Computed values

According to r²SCAN, AsNi2GaO6 (R3) (using the SbNi2GaO6 cell parameters) has a B0 of 124 GPa.
According to HSE, Li2InBS4 (Fmm2) has a computed bandgap of 2.86 eV.
At the LDA level, ordered Ta1.5Nb0.5Ru (C2/m) shows a DOS within ~0.4 eV of EF of 0.829 states/eV per atom.
At the GGA-PBEsol level, Sr4BiBr5 (C2/m) shows a transverse wave speed cT in a polycrystalline solid of 1.403 km s⁻¹ and a ΘD (elastic) of 138.2 K.
According to GGA-PBEsol, HgPbZn2S3Se (Cm) has a cell volume per atom of 25.4 Å³ per atom.
According to LDA+U, GdSc2ZnN (P4/mmm) has a DOS within ~0.2 eV of EF of 0.788 states/eV per atom, a spin polarisation of the electronic states near the Fermi level of -19.92 % and a largest single-site spin moment (m_max) of 6.963 μB.
According to GGA-PBEsol, Cr8Ru (I4/mmm) (biaxial ε∥ = -3%, (001) plane) has a cell volume per atom of 11.0 Å³ per atom.
According to r²SCAN, Zn5Sc3 (Cmmm) has a min. optical phonon freq. at Γ (imag. as negative) of 20.09 cm-1.
At the PBEsol+DMFT level, Hf3VCo4 (P4/mmm) (biaxial ε∥ = -2%, (001) plane) shows a computed bandgap of 0.00 eV.
At the OFR2 level, zeta-dimanganese nitride shows a magnetic moment per atom of 1.53 μB per atom.
According to r²SCAN, ordered Ba0.5Sr0.5CdZnN2 (Amm2) has a heat of formation of -0.05 eV/atom.
At the HSE level, Zr6FeMg5 (Immm) shows a DOS within ~0.4 eV of EF of 0.541 states/eV per atom.
At the GGA-PBEsol level, Cu2InAlS2TeSe (P1) shows a harmonic average of the effective mass of holes over crystal directions of 0.310 m_e.
At the r²SCAN level, WPd (P4/nmm) shows a ρ of 15.62 g/cm^3, an avg. NN distance rNN of 2.713 Å, a unit-cell parameter a of 3.260 Å, a c of 5.807 Å and an average W-site bond length (14 nearest neighbors) of 2.899 Å.
At the r2SCAN+rVV10 level, Pb3Sb2O8 (C2/m) (-3% biaxial strain in the (001) plane) shows a harmonic average of the effective mass of holes over crystal directions of 1.464 m_e, a strain energy of 6.505 meV atom⁻¹ and an average in-plane stress (tensile positive) of -1.843 GPa.
At the PET-MAD-S 1.6 (machine-learned potential) level, CsNaGeF6 (P312) shows a Hill shear modulus of 9.97 GPa, an aggregate Young's modulus Y (VRH) of 26.49 GPa, an elastic constant C11 of 39.13 GPa, an elastic constant C12 of 22.78 GPa, an elastic constant C13 of 17.57 GPa and an elastic constant C33 of 38.00 GPa.
At the HSEsol level, AgCo4Ni3 (P3m1) (under biaxial strain of -2.25% in the (0001) plane, other dimensions fixed) (remark: doubtful: the cells may be in different spin or electronic states, so their differences needn't come from the stated change) shows a DOS within ~0.2 eV of EF of 0.302 states/eV per atom, a spin polarisation of the electronic states near the Fermi level of -33.00 % and a largest single-site spin moment (m_max) of 2.097 μB.
At the r2SCAN+rVV10 level, CaZn3O4 (P1) (P1 configuration, 42% heteroatomic pairs) (remark: doubtful: a label or description may not fit the structure that was computed) shows a computed bandgap of 1.75 eV.
According to HISS+SOC, magnesium sulfide (P3m1) has a computed bandgap of 5.07 eV.
At the rev-vdW-DF2 level, PbCdTe2 (Amm2) shows a cell volume per atom of 32.2 Å³ per atom.
According to GGA-PBEsol, Co4Ga3Sn (R-3m) has a min. optical phonon freq. at Γ (imag. as negative) of 102.9 cm-1.
According to r²SCAN, ZrRuCoIn (F-43m) has a min. optical phonon freq. at Γ (imag. as negative) of 190.7 cm-1.
At the MACE-MPA-0 (machine-learned potential) level, W2Mo2CrN5 (P3m1) (at 10 GPa) shows a cell volume per atom of 9.5 Å³ per atom.
In the lab, BiSbO4 (C2/c) shows a highest zone-centre phonon of 783 cm⁻¹ (powder, Raman). According to MACE-MPA-0+D3(BJ) (machine-learned potential), bismuth antimonate (Cmc2_1) (remark: without LO-TO splitting) has a top zone-centre optical mode of 782 cm-1.
At the r²SCAN level, β-lithium orthotantalate (at 10 GPa) shows a longest O–X distance (X = first-shell neighbor) of 2.140 Å and a volume strain εV of -7.716 %.
At the r²SCAN level, TaPd2Au (I4/mmm) (remark: without LO-TO splitting) shows a top zone-centre optical mode of 195 cm-1.
According to GGA-PBEsol, CrTiF5 (Immm) has a heat of formation of -2.76 eV/atom.
At the r²SCAN level, Ti3Fe3CN5 (P3m1) (using the Ti3Al3CN5 cell parameters) shows a DOS within ~0.4 eV of EF of 0.515 states/eV per atom, a spin polarisation of the electronic states near the Fermi level of -53.55 % and a largest single-site spin moment (m_max) of 3.597 μB.
At the r2SCAN+D4 level, C6H8O4 (P1) (at 4 GPa) shows a cell volume per atom of 7.3 Å³ per atom.
At the GGA-PBEsol level, AsTe (Fm-3m) ([001]–[110] shear strain: +3.6%) shows a DOS within ~0.2 eV of EF of 0.499 states/eV per atom and an average vF of 15.64 10⁵ m/s.
According to r²SCAN, rhombohedral Lu6MoO12 (R-3) has a computed bandgap of 2.20 eV.
According to GGA-PBEsol, Ni9ZnSn2 (P4/mmm) (using the Ni9ZnGa2 cell parameters) has a DOS within ~0.4 eV of EF of 0.949 states/eV per atom, a spin polarisation of the electronic states near the Fermi level of -16.44 % and a largest single-site spin moment (m_max) of 0.363 μB.